Calculated properties

DFT (PBEsol) gives MnNbSi$_{2}$ [P2$_{1}$, #4] an enthalpy of formation of -0.41 eV/atom.
DFT (PBE) predicts that MnPtNi2 [Pmmm] (+1% uniaxial strain along [001]) has a density of states N(E) averaged over approximately E$_{F}$ ± 0.2 eV of 1.229 states/eV per atom, a Fermi velocity averaged over the Fermi surface of 2.272 10⁵ m/s, a spin polarisation in the vicinity of the Fermi level of -18.41 %, a max. atomic spin moment m$_{s}$ of 3.510 μB, an elastic strain energy of 0.963 meV/atom and an axial stress under uniaxial loading (tensile positive) of 2.034 GPa.
revTPSS gives a sheet of InGaS2 (on the lattice of InGaSe2) (remark: doubtful) a conduction band minimum below the vacuum level of 4.80 eV.
MACE-MPA-0 (machine-learned potential) gives CdZrNi$_{2}$In [Cmmm, #65] (uniaxial strain ∥ [001]: -1%) (remark: doubtful: it relaxed to a cell whose proportions differ from the given one's by over 8%) an average volume per atom of 17.4 Å3/atom.
DFT (PBEsol) predicts that Hf$_{2}$ZrSiO$_{8}$ [Amm2, #38] has a ρ of 7.849 g cm⁻³, a mean nearest-neighbour distance of 1.914 Å, a lattice parameter a of 3.641 Å, a b-axis lattice constant of 6.592 Å, a lattice constant c of 10.65 Å and a mean bond length between the Si site and its 4 nearest neighbours of 1.830 Å.
DFT (r2SCAN) gives SrCu$_{2}$Sb$_{2}$ [P4/nmm, #129] an average volume per atom of 22.5 Å3/atom.
DFT (r2SCAN) gives Li$_{2}$SbAsO$_{6}$ [R3, #146] a theoretical bandgap of 4.01 eV.
PET-OMat-S (machine-learned potential) predicts that Sn$_{2}$SSe [R$\bar{3}$m, #166] has an average volume per atom of 26.4 Å3/atom.
DFT (PBEsol) gives lanthanum lutetium oxide [P3m1, #156] (uniaxial strain ∥ [0001]: +2%) (remark: without LO-TO splitting) a highest phonon wavenumber at q = 0 (without LO–TO splitting) of 508 1/cm.
DFT (PBEsol) gives Na2TaNbO6 [Pmm2] (at 6 GPa) (remark: doubtful) an electron band mass of 0.40 m_e.
PBE+D3(BJ) gives 3R-MoSSe (uniaxial strain ∥ [11$\bar{2}$0]: -2%) an average volume per atom of 18.1 Å3/atom.
DFT (PBE) gives V4GaS8 [F-43m] (-1.2% uniaxial strain along [001]) an average volume per atom of 17.6 Å3/atom. When unstrained V4GaS8 (F-43m) is measured, the volume is 17.34 Å³/atom (diffraction).